Within hybrid DFT (HSE06), fluorine replacing nitrogen in CaNRh (P4/mmm) (1-in-8 replacement) is found to have a substitutional energy of -1.72 eV.

A neutral boron vacancy in B2Mn3 (P4/mbm) (Mn-rich limit, 40-atom supercell) was studied in DFT (r2SCAN), where its formation enthalpy equals 1.24 eV.

Pt3Se7TaTe (Pm) was studied in r²SCAN+D3(BJ), where its ΔEf equals -0.50 eV per atom.

Within DFT (r2SCAN), AlC2Mo2Ti MAX phase is found to have a length of lattice vector a of 2.987 angstrom and a c of 18.75 angstrom. Measurements on it find a = 2.997, c = 18.661 Å (powder XRD).

Within hybrid DFT (HSE06), a (100) slab of Br2Cl4Cs2S (I4/mmm) (thickness t = 11.1 Å) is found to have a surface energy per unit area of 0.09 J m-2.

The (010) surface of MgZn2Te3 (Cc) (13.2 Å film) was studied in hybrid DFT (HSE06), where its surface energy per unit area equals 0.31 J m-2.

AsCuIn2S2 (I-4m2) was studied in DFT-PBEsol, where its Hill shear modulus equals 25.00 GPa, its VRH Young's modulus equals 66.72 GPa, its C11 equals 113.9 GPa, its C12 equals 35.08 GPa, its C13 equals 56.16 GPa and its C33 equals 83.86 GPa.

Within rMS-RPBEl, Ge2RhYZn (I-4m2) (remark: doubtful: it includes the strain energy of another functional's geometry) is found to have a ΔEf of -0.70 eV per atom.